Calculated properties

Within rev-vdW-DF2, LiNiScSi in F-43m, cubic (remark: without LO-TO splitting) is found to have a top zone-centre optical mode of 450 1/cm.
4H-silicon carbide in P63mc, hexagonal (+1.5% biaxial strain in the (10-10) plane) was studied in PET-OMAD-S (machine-learned potential), where its average volume per atom equals 10.6 Å3/atom. Experiment gives unstrained SiC (R3m) a volume of 10.33 Å³/atom (diffraction).
BaGe3Pd in Fmm2, orthorhombic was studied in PET-OMat-S (machine-learned potential), where its largest normal-mode wavenumber at the simulation cell's Brillouin-zone center equals 200.8 1/cm.
SnZr3 in Pm-3m, cubic was studied in HSE, where its average volume per atom equals 22.2 Å3/atom. Experimentally, SnZr3 (Pm-3n) has a volume of 22.31 Å³/atom (diffraction).
Within GGA-PBEsol, Al5CoRu4 in P4/mmm, tetragonal is found to have a lowest ω_opt(Γ) (< 0 if imaginary) of 87.43 1/cm, a phonon-limited in-plane resistivity ρab at 300 K of 8.261 μΩ-cm, a c-axis ρe-ph at 300 K of 14.07 μΩ-cm, a λe-ph of 0.307 and an electron mean free path at 300 K of 8.675 nm.
Within r²SCAN, MgPbSe2 in Pmn21, orthorhombic is found to have a CBM effective mass of 0.48 m₀.
calcium pyroarsenate in P-1, triclinic was studied in HSE, where its computed bandgap equals 5.53 eV.
YCuPdIn in F-43m was studied in PET-OMat-S (machine-learned potential) (remark: without LO-TO splitting), where its top zone-centre optical mode equals 168 1/cm.
Within PET-OMat-S (machine-learned potential), WZr4 in I4/m, tetragonal is found to have a Hill shear modulus of 23.86 GPa, a Young's modulus E in the Hill approximation of 65.62 GPa, a C11 of 114.4 GPa, a C12 of 71.28 GPa, a C13 of 69.86 GPa and a C33 of 140.6 GPa.
CoMo in P4/mmm, tetragonal (-2% biaxial strain in the (001) plane) was studied in r²SCAN, where its average volume per atom equals 12.4 Å3/atom.
CaCu2SSe3Sn in Cm, monoclinic was studied in HSE, where its formation energy from the elements equals -0.80 eV per atom.
CuMgZn2 in P4/mmm, tetragonal was studied in PET-OMAD-S (machine-learned potential), where its average volume per atom equals 14.4 Å3/atom.
HgSSe2Zn2 in P3m1, trigonal was studied in Stillinger-Weber (force field) (remark: without LO-TO splitting), where its top zone-centre optical mode equals 430 1/cm.
Within rVV10, GaGeSbSe4 in R3m, rhombohedral (on the lattice of ScGeSbSe4) is found to have a lowest ω_opt(Γ) (< 0 if imaginary) of 22.42 1/cm.
K2S4SnSr in I-42m, tetragonal (-4.5% biaxial strain in the (001) plane, other dimensions held) was studied in r²SCAN, where its average nearest-neighbor distance equals 2.638 Å, its shortest bond length from K to its first coordination sphere equals 3.050 Å and its maximum first-shell bond length around potassium equals 3.677 Å.
Fe2Mn in Cmcm, orthorhombic (-1.2% biaxial strain in the (100) plane) was studied in PET-OMat-S (machine-learned potential), where its average volume per atom equals 10.1 Å3/atom.
Cd3Mg2S4Se in R3m, rhombohedral (+1.5% biaxial strain in the (10-10) plane) was studied in GGA-PBEsol, where its strain energy Es equals 2.654 meV per atom and its mean in-plane stress σ∥ (positive = tensile) equals 1.156 GPa.
BaPRu in P4/nmm, tetragonal was studied in AM05, where its formation energy from the elements equals -0.90 eV per atom.
Ca2S3Sn in P-3m1, trigonal was studied in GGA-PBEsol (remark: doubtful), where its CBM effective mass equals 0.31 m₀.
β-strontium bromide in Fm-3m, cubic was studied in GGA-PBEsol (remark: without LO-TO splitting), where its top zone-centre optical mode equals 113 1/cm.
Within HSE, ZnAlInTiO6 in R3 (remark: doubtful: it includes the strain energy of another functional's geometry) is found to have a ZnIn2TiO6–ZnAl2TiO6 mixing energy (R3 endmembers as reference) of 30.50 meV per atom.
Within r2SCAN+rVV10, MoS3SnTe in P3m1, trigonal is found to have a density of 5.523 g/cm3, an average nearest-neighbor distance of 2.561 Å, a lattice parameter a of 3.474 Å, a length of lattice vector c of 12.62 Å and an average Sn-site bond length (6 nearest neighbors) of 2.577 Å.
ordered In2S0.5Se0.5 in C2/m, monoclinic (+2% biaxial strain in the (001) plane, other dimensions held) was studied in GGA-PBEsol (remark: without LO-TO splitting), where its top zone-centre optical mode equals 171 1/cm.
Within MACE-MPA-0 (machine-learned potential), wurtzite boron phosphide is found to have an average volume per atom of 11.8 Å3/atom. When BP (F-43m) is measured, the volume is 11.77 Å³/atom (diffraction).
Within GGA-PBEsol, Ag2Mg2P4Sr3 in P-3m1, trigonal (remark: doubtful: the gap is so narrow that the bands may be inverted) is found to have a harmonic average of the effective mass of holes over crystal directions of 0.132 m₀.
InLaSe3 in Pnma, orthorhombic (on the lattice of LaLuSe3) was studied in DD-RSH-CAM, where its computed min. direct gap equals 1.825 eV.
Within optB86b-vdW, TaRu3 in I4/mmm is found to have a density of states N(E) averaged over approximately EF ± 0.2 eV of 1.042 states/eV per atom and an average Fermi velocity of 4.467 10⁵ m/s.
orthorhombic PtSi in Pnma (+3% biaxial strain in the (100) plane, other dimensions held) was studied in optB86b-vdW, where its density of states N(E) averaged over approximately EF ± 0.2 eV equals 0.260 states/eV per atom.
Within PET-OMAD-S (machine-learned potential), geikielite (magnesium metatitanate) is found to have an average volume per atom of 10.2 Å3/atom. Experimentally, it has a volume of 10.25 Å³/atom (diffraction).
NZr2 in Pnnm, orthorhombic was studied in GGA-PBEsol, where its electrical resistivity at 300 K equals 22.8 μΩ-cm.
Within vdW-DF3-opt1, C2Ge2Pb5Sn in R3m, rhombohedral is found to have a density of states N(E) averaged over approximately EF ± 0.2 eV of 0.483 states/eV per atom.
Within HISS+SOC, Hf3Se5Te3Zr in P3m1, trigonal (on the lattice of Hf3TiSe5Te3) is found to have a computed bandgap of 0.00 eV.